Compound; Space group; Theory; Result; expt.
CuLi2Sb; F-43m; HSE06 with spin-orbit coupling; calculated band-gap energy 0.74 eV; -
CsCu5S3; Pmma; GGA-PBE; volume per atom 19.3 Å³/atom; volume = 18.95 Å³/atom (300 K, diffraction)
Cr2Cs3Br3Cl6; R3m; GGA-PBE; "largest site-resolved magnetic moment 2.62 Bohr magnetons; net magnetization 0.00 T; FM stabilisation energy against the most favourable competing order -1 meV per magnetic atom"; -
VKOF3; Amm2; r2SCAN+rVV10; calculated band-gap energy 2.06 eV; -
FeAg2Ba2O2Se2; I4/mmm; GGA-PBEsol; net magnetization 0.00 μB per atom; -
Th2MnN4; I4/mmm; r²SCAN; volume per atom 12.9 Å³/atom; -
β-titanium trichloride; P6_3/mcm; r2SCAN+rVV10; calculated smallest direct gap 0.59 eV; -
TcVKO5; P2_1/m; r2SCAN+U; heat of formation -2.12 eV/atom; -